Computed values

At the MACE-MPA-0 (machine-learned potential) level, Sn$_2$Ta$_3$SbO$_{12}$ in P1, triclinic shows a G$_H$ of 57.97 GPa, a VRH Young's modulus of 145.2 GPa, a highest Γ-point phonon frequency of the simulation cell of 860.1 cm-1, a mixing enthalpy with respect to C2/c SnSb$_2$O$_6$ and C2/c SnTa$_2$O$_6$ of -4.726 meV atom⁻¹, a Poisson's ratio ν$_H$ in the Hill approximation of 0.253 and a longitudinal wave velocity of the polycrystalline aggregate of 4.840 km s⁻¹.
At the DFT (LDA) level, Nb$_3$Au$_2$ in I4/mmm, tetragonal ((001) plane strained biaxially by -1.2%) shows a mean atomic volume of 17 Å3/atom. Experiment gives unstrained Nb3Au2 (I4/mmm) a volume of 17.34 Å³/atom (diffraction).